First-principles data

MnCo2Ni8 (C2/m)
functional: PBEsol
volume: 10.5 Å³/atom

Si₂CGe (Cm, #8), +0.75% isotropic strain within the (001) plane
functional: r²SCAN
volume: 15.3 Å³/atom

WTiS₂Se₂ (P-6m2, #187)
functional: GFN1-xTB (tight binding)
remark: doubtful: it relaxed to a cell whose proportions differ from the given one's by over 8%
volume: 17.7 Å³/atom

K₂NaFeBr₆ (Fm-3m, #225)
functional: PBEsol
remark: not the ground state
volume: 30.3 Å³/atom

Ni₄IrCu₂ (C2/m, #12)
functional: PBEsol
volume: 11.2 Å³/atom

Mn2S3 (R-3c)
functional: PBEsol
volume: 14.4 Å³/atom

PbMgSeTe (Pmn2₁, #31)
functional: HSE06
volume: 31.0 Å³/atom

Bi2Si3O9 (P63/m)
functional: HSE06+D3
volume: 13.7 Å³/atom

AuAgIn2 (P3m1), at 1 GPa
functional: PBEsol
volume: 20.2 Å³/atom

AgFe₂SbTe₄ (C2, #5)
functional: SevenNet-l3i5 (machine-learned potential)
remark: doubtful: it relaxed to a cell whose proportions differ from the given one's by over 8%
volume: 28.0 Å³/atom

Ga₂Al₂AsSb₃ (Fmm2, #42), ordered variant in Aem2
functional: PET-OMAD-S (machine-learned potential)
volume: 27.2 Å³/atom

Ca₄Zr₄O₁₁ (Amm2, #38)
functional: MACE-MPA-0 (machine-learned potential)
volume: 14.4 Å³/atom

HgCdSTe (R3m, #160)
functional: PET-OMat-S (machine-learned potential)
volume: 31.6 Å³/atom

YHfZr₆Cu₄ (I4mm, #107)
functional: r²SCAN
volume: 19.7 Å³/atom

CrCoPt₆ (P4mm, #99), +2% isotropic strain within the (001) plane
functional: PET-OMat-S (machine-learned potential)
volume: 15.0 Å³/atom

C₄H₄N₈O₂ (P2₁/c, #14)
functional: HSE06+D3(BJ)
volume: 10.2 Å³/atom
measured: volume 10.03 Å³/atom (153 K, diffraction)

Na₂NiCrF₇ (Imma, #74), -1% isotropic strain within the (001) plane
functional: r²SCAN
volume: 12.1 Å³/atom
measured: unstrained Na2NiCrF7 (Imma): volume 12.37 Å³/atom (diffraction)

AgAuZnSiTe4 (I-4)
functional: r²SCAN
volume: 29.5 Å³/atom

C₇BrF₄N (Pna2₁, #33), under 1 GPa
functional: r2SCAN+D3(BJ)+SOC
volume: 13.0 Å³/atom
measured: C7BrF4N (Pna21) at ambient pressure: volume 14.34 Å³/atom (180 K, diffraction)

W₂MoCrN₄ (P-6m2, #187)
functional: PBEsol
volume: 9.4 Å³/atom

double perovskite Ba₂FeMoO₆ (Fm-3m, #225), -1.6% isotropic strain within the (110) plane
functional: PBEsol
volume: 12.6 Å³/atom
measured: unstrained Ba2FeMoO6 (Fm-3m): volume 13.13 Å³/atom (diffraction)

Fe₃Co₄Sn₂ (P-3m1, #164)
functional: PET-OMat-S (machine-learned potential)
volume: 13.2 Å³/atom

MnFe₈Pd₂Ni (Pmm2, #25)
functional: MACE-MPA-0 (machine-learned potential)
volume: 12.4 Å³/atom

CuAgC₈As₆ (Cm, #8)
functional: r2SCAN+D3(BJ)
volume: 15.4 Å³/atom